Formula  Symmetry  System  expt.  Functional  Result
Y7ScO12  C2/c, #15  -  -  HSE06  volume 14.4 Å³/atom
brizziite (NaSbO3)  -  -  density = 4.8 g/cm³ (powder, commercial grade, about 95% pure)  r2SCAN  density 4.94 g/cm³; energy above competing phases -86 meV/atom; cohesive energy 4.22 eV/atom
Cu3Au4Al7O14  R-3m, #166  -  -  HSE06  theoretical band gap 1.83 eV
MnPO4  C2/c, #15  -  MnPO4 (purpurite, Pnma): density = 3.4 g/cm³  r²SCAN+U  density 3.76 g/cm³; energy above competing phases -35 meV/atom
Ni2GaSi3  C2221  (110) surface, no spin  -  r2SCAN  surface energy 1.50 J/m2
Ba2ThPd3  Immm  -  -  r2SCAN  shear modulus 14 GPa; Young's modulus 36 GPa
perovskite SrCeO3  -  -  formation enthalpy = -3.497 eV/atom (298.15 K, solution calorimetry in HCl + KI)  PBEsol  energy of formation -3.22 eV/atom
Ba16Sr7HgU8O48  I4/mmm  -  -  r2SCAN  net moment 0.00 μB/atom